Simulation summary

Formula	Symmetry	System	Theory	Remark	Computed smallest direct gap [eV]	experiment
NbTaLi2S6	R3	(0001)-plane biaxial strain: +2%	GW (G₀W₀@PBEsol)	-	1.653	-
wurtzite MgO	P63mc	-	GW (G₀W₀@PBE)	-	5.639	MgO (Fm-3m): band gap 7.8 eV (direct)
In3GaSe3S	P3m1	+1% biaxial strain in the (0001) plane, other dimensions held	HSE06	-	1.078	-
LaOBiS2	-	2D form, biaxial in-plane strain ε = +1%	HSE06@PBE	-	1.335	-
Sn2ZrPb3O9	P4/mmm	constrained to the Pb3ZrTi2O9 lattice	rSCAN	-	3.136	-
TiHfGe2O8	Pm	-	PBE	-	3.504	-
wurtzite CdS	P63mc	-	HSE06@PBE	-	2.126	band gap 2.53 eV (hexagonal)
wurtzite AlSb	-	(0001)-plane biaxial strain: -1.5%	r2SCAN+D3(BJ)	-	1.647	unstrained AlSb (zincblende, F-43m): smallest direct gap 2.3 eV (295 K, critical point E0, electroreflectance)
GeSi5	P3m1	-	HSE06	-	2.026	-
calcite LuBO3	R-3c	+1% biaxial strain in the (0001) plane	HSE06@PBE	-	7.348	-
TaReS4	-	sheet	PW91	-	1.530	-
InGaSe2	R3m	at 2 GPa	HSE06	-	1.260	-
SnSiO4	P21	constrained to the GeSiO4 lattice	LAK	-	3.138	-
HfSi3O8	C2/m	-	HSE06@PBE	-	5.446	-
InB7N8	Amm2	-	LDA	-	0.741	-
AlN	Fm-3m	pressure: 6 GPa	PBE0+D3(BJ)	-	8.273	AlN (F-43m): smallest direct gap 5.93 eV (film, spectroscopic ellipsometry)
2H-SiC	P63mc	-	GW (G₀W₀@LDA)	-	5.019	SiC (3C, F-43m): smallest direct gap 6.0 eV (298 K)
tetragonal TiBaO3	P4mm	-	GW (G₀W₀@PBE)	-	3.737	smallest direct gap 3.05 eV (298 K, optical absorption)
HgBrI	P-4m2	-	HSE06	-	1.796	HgBrI (alloy, Cmc21): band gap 2.7 eV (approximate absorption edge from UV-vis diffuse reflectance)
SnMgO2	Imma	+0.5% strain applied along the [010] axis	r2SCAN+rVV10	-	2.070	-
ZnCdTe2	R3m	-	LDA	-	0.641	-
Cd2AsCl	P3m1	(0001)-plane biaxial strain: +2.4%	B3PW91	doubtful: the run may have ended in a false, metastable or unconverged electronic or spin state	0.532	-
B1 NaBr	-	-	r2SCAN	-	4.941	band gap 7.7 eV (single crystal)
ScInAg2O4	P-3m1	-	HSEsol	-	3.118	-